AgInI4 (space group P2/m, #10), atomically thin sheet, layer number N = 1
functional: HSE06@PBE
electron affinity (EA): 4.66 eV

β-trisilicon tetranitride(0001) (space group P63/m, #176), 7.3 Å thick layer
functional: PBE
electron affinity (EA): 3.95 eV
measured: Si3N4 (amorphous): electron affinity 2.1 eV

ordered In0.75Ga0.25N(010) (space group Cm, #8), 6.9 Å thick layer
functional: optB88-vdW
electron affinity (EA): 4.78 eV

cadmium tin diphosphide(11-20) (space group R3m, #160), 4.2 Å thick layer
functional: PBE+D3(BJ)
electron affinity (EA): 4.09 eV
measured: CdSnP2 (chalcopyrite, I-42d): electron affinity 4.41 eV

ordered Sn0.5Ge0.5(110) (space group F-43m, #216), H-capped slab of thickness 4.4 Å
functional: r2SCAN+rVV10
electron affinity (EA): 3.41 eV

CsPbBr3 (space group I4/mcm), (100) surface, 4.2 Å film
functional: LDA
electron affinity (EA): 4.38 eV

MoSSe (space group P63mc, #186), atomically thin sheet, 2L
functional: LDA
remark: doubtful
electron affinity (EA): 3.90 eV

monoclinic indium(II) selenide, atomically thin sheet, layer number N = 1
functional: PBE+D3(BJ)
electron affinity (EA): 3.71 eV
measured: InSe (layered, R3m): electron affinity 4.45 eV (few layers)